DFT results

formula; space group; system; method; remark; result; observed
InAlO3; R-3c; -; HSE06; -; theoretical smallest direct gap 3.771 eV; -
W3MoS5Se3; Pm, monoclinic; pressurized to 2 GPa; LDA; -; theoretical band gap 0.75 eV; -
W2MoO9; Cmmm, orthorhombic; -; PBE+U; doubtful; mean electron mass 0.25 electron masses; -
ordered Sn0.5Ge0.5Te; Cm, monoclinic; -; PBE; without LO-TO splitting; top optical phonon 153 cm⁻¹; -
Na3PS2Se2; P21; -; PBEsol; -; volume 22.3 Å³ per atom; -
ordered In0.5Ga0.5Se; -; sheet, biaxial in-plane strain ε = +0.75%; HSE06+D3(BJ); doubtful; ionization potential 6.34 eV; -
Cu2ScGaO4; P-3m1, trigonal; -; BLYP; -; volume 12.8 Å³ per atom; -
PbFCl; P63/mmc, hexagonal; uniaxially strained by +1% along [0001]; SCAN; -; volume 20.6 Å³ per atom; unstrained PbFCl (P4/nmm): volume = 20.31 Å³/atom (diffraction)
ZrS2; -; sheet; HSE06; -; ionization potential 7.04 eV; -
Al3AsS3; R3m, rhombohedral; -; PET-OMat-S (machine-learned potential); doubtful: the cell is unstable against strain in DFT; "elastic constant C11 63.65 GPa; elastic constant C12 58.25 GPa; elastic constant C13 18.62 GPa; elastic constant C33 27.14 GPa; elastic constant C44 2.36 GPa"; -
VZrSe4; -; sheet, biaxial in-plane strain ε = +3.6%; LDA; -; "density of states within about 0.2 eV of the Fermi level 0.698 states/eV per atom; spin polarisation near the Fermi level 90.35 %; largest spin moment on one atom 1.099 μB"; -
cubic zirconia; -; -; PBEsol; -; hole mass (harmonic mean over directions) 0.699 m_e; -
Na2Zn2CSe; P4mm, tetragonal; uniaxially strained by -1.5% along [110]; PET-OMat-S (machine-learned potential); -; volume 18.2 Å³ per atom; -
IrSn2; Fm-3m; at 1 GPa; PBE; without LO-TO splitting; top optical phonon 148 cm⁻¹; -
FeSi-type ruthenium monosilicide; -; -; HSE06; doubtful: the step to a band edge, which was taken from another method's bands, may not hold here; theoretical smallest direct gap 0.722 eV; band gap = 0.26 eV (electrical transport)
MgZn7O8; Pm; +0.8% biaxial strain in the (010) plane; rigid-ion Morse (force field); -; "energy relative to the unstrained cell 0.732 meV/atom; mean in-plane stress, positive in tension 1.297 GPa"; -
Rh; Fm-3m; -; PBE; -; "elastic constant C44 187.9 GPa; Poisson's ratio (Hill average) 0.249; longitudinal speed of sound in a polycrystal 6.222 km/s; transverse speed of sound in a polycrystal 3.594 km/s; elastic Debye temperature 491.0 K"; C44 = 184 GPa (single crystal), Poisson's ratio = 0.27, longitudinal speed of sound = 6.194 km/s (298 K), transverse speed of sound = 3470 m/s, Debye temperature = 480 K (low-temperature value)
Ni5AuSn2; Amm2, orthorhombic; -; PBE; doubtful: it includes the strain energy of another functional's geometry; energy of formation 0.01 eV per atom; -
In3NP2; Pm, monoclinic; -1.6% (001) biaxial strain; r²SCAN; -; theoretical band gap 0.00 eV; -
Al4BiAs2Sb; R3m, rhombohedral; -; r²SCAN+D4; -; hole mass (harmonic mean over directions) 0.176 m_e; -
SnSi7; R3; -; PBEsol; -; volume 19.3 Å³ per atom; -
InAlAsSb; P3m1, trigonal; -; PW91; -; bulk modulus 49 GPa; -
Na3Li2CoO4; Pmn21, orthorhombic; -; PBE+U; -; energy of formation -1.68 eV per atom; -
rock-salt silicon carbide; Fm-3m, cubic; +3% (001) biaxial strain; PBEsol; without LO-TO splitting; top optical phonon 572 cm⁻¹; unstrained SiC (3-layer polytype, F-43m): highest zone-centre phonon = 795 cm⁻¹ (Raman)
L12 TaIr3; Pm-3m, cubic; +0.75% (001) biaxial strain; r²SCAN; -; "density of states within about 0.2 eV of the Fermi level 0.318 states/eV per atom; mean Fermi velocity 6.547 10⁵ m/s; energy relative to the unstrained cell 3.115 meV/atom; mean in-plane stress, positive in tension 4.449 GPa"; -
PdNiGe2; Pmn21; -; PBE; -; density of states within about 0.2 eV of the Fermi level 0.298 states/eV per atom; -
ordered In0.25Ga0.75Te; P3m1, trigonal; -; r²SCAN+D3(BJ); doubtful: it includes the strain energy of another functional's geometry; energy of formation -0.41 eV per atom; -
TiSn3S5Se3; P3m1, trigonal; uniaxially strained by -1.2% along [1-100]; PBE+D3(BJ); doubtful: the cells may differ in a second way, such as a distortion that only some of them made, so their differences needn't come from the stated change; energy relative to the unstrained cell 1.187 meV/atom; -
GeHf5N8; Pm, monoclinic; -; PET-OMAD-S+D3(BJ) (machine-learned potential); -; energy of formation -1.37 eV per atom; -
LuRhCo; Imma; -3% biaxial strain in the (001) plane; PBEsol; -; volume 14.9 Å³ per atom; -
CsKSiF6; F-43m; +0.75% uniaxial strain along [110]; PBEsol; -; "energy relative to the unstrained cell -0.030 meV/atom; uniaxial stress, positive in tension 0.122 GPa"; -
HfZrTi2Si2Ge2; Pm, monoclinic; -3% biaxial strain parallel to (100), zero out-of-plane strain; PBE; -; "density of states within about 0.4 eV of the Fermi level 0.365 states/eV per atom; energy relative to the unstrained cell 33.66 meV/atom; mean in-plane stress, positive in tension -11.26 GPa"; -